K3SbS4 (Cmc21): calculated and measured properties

Highest zone-center phonon (calculated without LO-TO splitting)
- calculated, DFT-LDA: 370 cm⁻¹
- calculated, HSE06+D3: 394 cm⁻¹
- calculated, RPBE: 357 cm⁻¹
- calculated, vdW-DF-cx: 360 cm⁻¹
- calculated, HSE: 389 cm⁻¹
- calculated, optB88-vdW: 352 cm⁻¹
- calculated, GGA-PBEsol: 369 cm⁻¹
- calculated, AM05: 372 cm⁻¹
- calculated, PET-OMat, harmonic, on a structure that the potential relaxed and DFT didn't: 366 cm⁻¹
- calculated, SCAN: 373 cm⁻¹
- calculated, LAK: 380 cm⁻¹
- calculated, PBE0: 391 cm⁻¹
- calculated, r²SCAN: 378 cm⁻¹
- calculated, r2SCAN0: 397 cm⁻¹
- expt.: 390 cm⁻¹ (powder, Raman)

Volume
- calculated, rev-vdW-DF2: 28.57 Å³/atom
- calculated, r2SCANh: 29.38 Å³/atom
- calculated, vdW-DF3-opt2: 28.16 Å³/atom
- calculated, HSEsol: 28.65 Å³/atom
- calculated, vdW-DF-cx: 28.48 Å³/atom
- calculated, PBE0: 30.14 Å³/atom
- calculated, GGA-PBEsol: 28.51 Å³/atom
- calculated, optB86b-vdW: 28.35 Å³/atom
- calculated, optB88-vdW: 28.58 Å³/atom
- calculated, r2SCAN-L: 28.9 Å³/atom
- calculated, HSE: 30.23 Å³/atom
- calculated, revPBE: 33.21 Å³/atom
- calculated, DFT-LDA: 26.42 Å³/atom
- calculated, GGA-PBE: 30.77 Å³/atom
- expt.: 29.12 Å³/atom (diffraction)